Calculated properties

Within PET-OMAD-S (machine-learned potential), Cd3HgSe4 (space group R3m) is found to have a volume per atom of 28 A^3/atom.

Within DFT (PBEsol), GaAl2B2N5 (space group Cm) (uniaxial [001] strain of +2%, laterally clamped) is found to have an E_strain of 4.510 meV/atom and an applied uniaxial stress (σ > 0 for tension) of 8.595 GPa.

Within DFT-LDA, Hf2ZrTiO8 (space group P-42m) is found to have a lattice parameter a of 4.986 angstrom, a cell length c of 5.000 angstrom, a ρ of 8.337 g/cm³, a mean NN distance of 1.977 angstrom, a shortest bond length from Ti to its first coordination sphere of 1.852 angstrom and a longest Ti bond length in the first coordination shell of 1.852 angstrom.

Within BLYP, Ni2AuSb (space group Fm-3m) is found to have a volume per atom of 16 A^3/atom.

MoReSe4 (space group P-6m2) was studied in r2SCAN meta-GGA, where its N(E) within ~0.2 eV of EF equals 0.365 states/eV per atom, its degree of spin polarisation around EF equals 90.08 % and its largest on-site spin moment equals 0.936 μB.

YTi2Ga2Sb (space group P4mm) (at 2 GPa) was studied in MACE-MPA-0 (machine-learned potential), where its volume per atom equals 21 A^3/atom.

Within Stillinger-Weber (force field), ordered Cd0.25Zn0.75S0.75Se0.25 (space group Pm) (remark: without LO-TO splitting) is found to have a highest Γ-point phonon frequency of 452 1/cm.

perovskite BaZrS3 (space group Pnma) (under biaxial strain of +1% in the (100) plane) was studied in DFT (PBEsol) (remark: doubtful), where its mean electronic dielectric constant ε∞ equals 8.179 and its n_avg (long-wavelength limit, mean over directions) equals 2.860.

Within SevenNet-0 (machine-learned potential), TiMoC (space group R3m) is found to have a B0 of 173 GPa.

Within GLLB-SC, Mg2PBr (space group P-6m2) (shear strain of +1.5% between the [1-100] and [11-20] directions) is found to have a hole effective mass (harmonic mean over directions) of 0.773 m0.

Ba2PSbTe6 (space group Fm-3m) was studied in rSCAN, where its N(E) within ~0.2 eV of EF equals 0.685 states/eV per atom.

Within DFT (PBEsol), ordered Sc0.5In0.5N (space group C2/m) (under biaxial strain of -1% in the (001) plane) is found to have a longest In bond length in the first coordination shell of 2.327 angstrom and a lattice strain Δd/d0 of the (001) planes of 0.651 %.

ordered Mg0.5Zn0.5SnO3 (space group R3) (under biaxial strain of +1% in the (0001) plane) was studied in rigid-ion Morse (force field), where its E_strain equals 2.401 meV/atom and its direction-averaged in-plane stress σip (positive for tension) equals 3.356 GPa.

Si2GeO6 (space group C222) (+2.4% uniaxial strain parallel to [100]) was studied in DFT (PBEsol), where its lattice parameter a equals 5.266 angstrom, its unit-cell parameter b equals 9.014 angstrom, its cell length c equals 5.594 angstrom, its ρ equals 2.811 g/cm³, its mean NN distance equals 1.634 angstrom and its shortest bond length from Si to its first coordination sphere equals 1.622 angstrom.

Within PET-OMAD-S (machine-learned potential), HfAg (space group P4/nmm) is found to have a lowest optical-branch frequency at the BZ center (negative for an imaginary mode) of 117.9 1/cm.

Within DFT (PBEsol), a 2D sheet of ordered TiS0.5Se1.5 is found to have an E_vac − EF of 5.5 eV.

Within DFT (PBEsol), GaInN2 (space group P4/mmm) is found to have a density of states at the Fermi energy of 0.132 states/eV per atom, a modulus of rigidity (Hill average) of 114.5 GPa, a Hill Young's modulus EH of 286.9 GPa, an elastic constant C11 of 367.0 GPa, an elastic constant C12 of 69.90 GPa and an elastic constant C13 of 140.1 GPa.

Within DFT-LDA, sederholmite (NiSe) (under biaxial strain of -1% in the (11-20) plane) is found to have a lattice strain Δd/d0 of the (11-20) planes of 1.233 %.

Within DFT (PBE), NbP (space group I4_1md) (under biaxial strain of +3% in the (110) plane) is found to have an E_strain of 34.45 meV/atom and a direction-averaged in-plane stress σip (positive for tension) of 11.05 GPa.

ordered Cd0.5Zn0.5S0.5Se0.5 (space group R3m) was studied in MACE-MPA-0+D3(BJ) (machine-learned potential), where its B0 equals 60 GPa.

ScB7N8 (space group Cm) was studied in PET-MAD-S 1.6+D3(BJ) (machine-learned potential), where its lowest optical-branch frequency at the BZ center (negative for an imaginary mode) equals 98.37 1/cm.

Within WC, Ni3Sn2Bi2 (space group C2/m) (under biaxial strain of +3% in the (001) plane) is found to have a volume per atom of 20 A^3/atom.

Co2Ni2Al3 (space group R-3m) (+2.4% equibiaxial strain in (0001), other strain components zero) was studied in DFT (PBEsol), where its N(E) within ~0.2 eV of EF equals 1.076 states/eV per atom, its degree of spin polarisation around EF equals -45.76 %, its largest on-site spin moment equals 1.287 μB and its direction-averaged in-plane stress σip (positive for tension) equals 7.351 GPa.

Within DFT (PBE), InGa2As3 (space group C222) is found to have a formation enthalpy of -0.3 eV/atom.

Ga3PAsSb (space group Imm2) was studied in PET-MAD-S 1.6 (machine-learned potential), where its Debye temperature derived from elastic moduli equals 321.1 K.

CrSeO6 (space group Pmma) was studied in DFT (PBE), where its ρ equals 2.974 g/cm³, its mean NN distance equals 1.699 angstrom, its lattice parameter a equals 7.081 angstrom, its unit-cell parameter b equals 7.098 angstrom, its cell length c equals 5.042 angstrom and its average distance from the Cr site to its 5 nearest neighbors equals 1.743 angstrom.

SiO2 (space group P6222) was studied in DFT (PBE), where its energy per atom referenced to the P3221 structure equals 3.41 meV/atom.

Within r2SCAN meta-GGA, ordered In0.5GaAl0.5O3 (space group R3) (uniaxial [1-100] strain of +1%, laterally clamped) (remark: doubtful) is found to have a hole effective mass (harmonic mean over directions) of 1.654 m0.

MgCuO2 (space group P4mm) was studied in LDA+U, where its N(E) within ~0.2 eV of EF equals 0.169 states/eV per atom and its Fermi-surface average of vF equals 6.790 10⁵ m/s.

cubic perovskite BaNbO3 (space group Pm-3m) (+0.75% uniaxial strain along [110]) was studied in CHGNet 0.3.0 (machine-learned potential), where its E_strain equals 0.330 meV/atom and its applied uniaxial stress (σ > 0 for tension) equals 0.945 GPa.

ordered In0.25Ga0.75 (space group P6_3/mmc) was studied in DFT (PBEsol) (remark: doubtful: it includes the strain energy of another functional's geometry), where its formation enthalpy equals 0.1 eV/atom.

Within MACE-MPA-0 (machine-learned potential), rock-salt CsI (remark: without LO-TO splitting) is found to have a highest Γ-point phonon frequency of 64 1/cm. Experimentally, CsI (Pm-3m) has a highest zone-centre phonon of 63.7 cm⁻¹ (give or take 1.7).